Simulation summary

HSE06 hybrid DFT predicts that NaO [P-6m2, no. 187] has a calculated band-gap energy of 3.53 eV. DFT (PBEsol) gives B4As3P [P-43m, no. 215] a volume of 13.1 A^3/atom. r2SCAN meta-GGA gives ScInS2 [P63/mmc, no. 194] a formation energy per atom of -1.54 eV/atom. r2SCAN meta-GGA gives Ca3BrCl5 [Amm2, no. 38] (remark: doubtful) a hole conductivity effective mass (directional harmonic mean) of 3.265 m_0. rVV10 gives Ti2PtS2Se4 [P3m1, no. 156] a lowest zone-centre optic mode frequency (negative when imaginary) of 25.50 cm⁻¹. DFT-LDA gives chalcopyrite CuGaSe2 [I-42d, no. 122] a volume of 21.0 A^3/atom. Experimentally, it has a volume of 21.76 Å³/atom (293 K, diffraction). rVV10 predicts that SnTe [R-3m, no. 166] (+1.5% biaxial strain in the (0001) plane) has a lowest zone-centre optic mode frequency (negative when imaginary) of 43.86 cm⁻¹. r2SCAN meta-GGA predicts that MgGeN2O8 [C2/m, no. 12] has a hole conductivity effective mass (directional harmonic mean) of 1.871 m_0. r2SCAN meta-GGA gives MgYScPt2 [I-4m2, no. 119] (+0.5% biaxial strain in the (001) plane) an electronic DOS in a window of about ±0.2 eV centered on the Fermi energy of 0.678 states/eV per atom, an energy difference ΔE with respect to the unstrained lattice of 0.424 meV/atom and a half-trace of the in-plane stress tensor (compression negative) of 0.620 GPa. r2SCAN+D3(BJ) predicts that Zr3S2Se4 [P3m1] has a formation energy per atom of -1.68 eV/atom. DFT-LDA gives AuNiIn [F-43m, no. 216] (on the lattice of AuAgIn) an electronic DOS in a window of about ±0.2 eV centered on the Fermi energy of 0.762 states/eV per atom, a mean Fermi velocity ⟨v_F⟩ of 5.600 10⁵ m/s and a largest on-site spin moment of 0.000 μ_B. r2SCAN meta-GGA gives ordered RbCl0.2I0.8 [Immm, no. 71] a formation energy per atom of -1.91 eV/atom. r2SCAN meta-GGA gives Sr3Ti2ZrO9 [P-3m1] (-2.4% biaxial strain in the (0001) plane) a ⟨ε_∞⟩ of 5.042, a n_∞ (orientational average) of 2.245 and a linear birefringence (e-ray index minus o-ray index) of 0.030. r2SCAN meta-GGA predicts that In2TeS [Pmn21] (-1% uniaxial strain along [001]) has a volume of 30.2 A^3/atom. r2SCAN+D3(BJ) gives chalcopyrite ZnGeAs2 [I-42d, no. 122] (+3.6% biaxial strain in the (110) plane) an energy difference ΔE with respect to the unstrained lattice of 26.71 meV/atom and a half-trace of the in-plane stress tensor (compression negative) of 5.095 GPa. DFT (PBEsol) predicts that CV2 [P-3m1, no. 164] (+3% uniaxial strain along [0001]) (remark: without LO-TO splitting) has a highest optical phonon frequency at Γ of 695 cm⁻¹. r2SCAN meta-GGA predicts that SrSbBiO6 [P312, no. 149] (-3% uniaxial strain along [11-20]) has a lowest zone-centre optic mode frequency (negative when imaginary) of 108.7 cm⁻¹, a ⟨ε_∞⟩ of 3.634 and a n_∞ (orientational average) of 1.906. SevenNet-l3i5 (machine-learned potential) gives FeCo2In4 [I4/mmm, no. 139] a formation energy per atom of 0.12 eV/atom. r2SCAN meta-GGA predicts that SrAuPtSi2 [I-4m2, no. 119] (on the lattice of SrAuCuSi2) has an electrical resistivity at 300 K of 29.0 micro-ohm cm. r2SCAN meta-GGA predicts that Nb8Ag3Pd [C2/m, no. 12] has a mass density of 9.344 g/cm³, a mean NN distance of 2.767 Å, a unit-cell parameter a of 8.676 Å, a lattice constant b of 6.941 Å, a cell parameter along the c axis of 7.256 Å and a lattice angle β of the conventional cell of 107.4 deg. r2SCAN meta-GGA predicts that YRuIr [Imma, no. 74] (+3% biaxial strain in the (001) plane, other dimensions held) (remark: without LO-TO splitting) has a highest optical phonon frequency at Γ of 195 cm⁻¹. HSE06 hybrid DFT predicts that RuPSe [P21/c, no. 14] (on the lattice of RuAsSe) has a calculated smallest direct gap of 1.381 eV. r2SCAN+SOC predicts that MgCdInBi [Pmmm] has a volume of 25.7 A^3/atom. HSE06 hybrid DFT predicts that NaIn2I3 [Immm] (-1.5% biaxial strain in the (010) plane) has a calculated band-gap energy of 2.07 eV.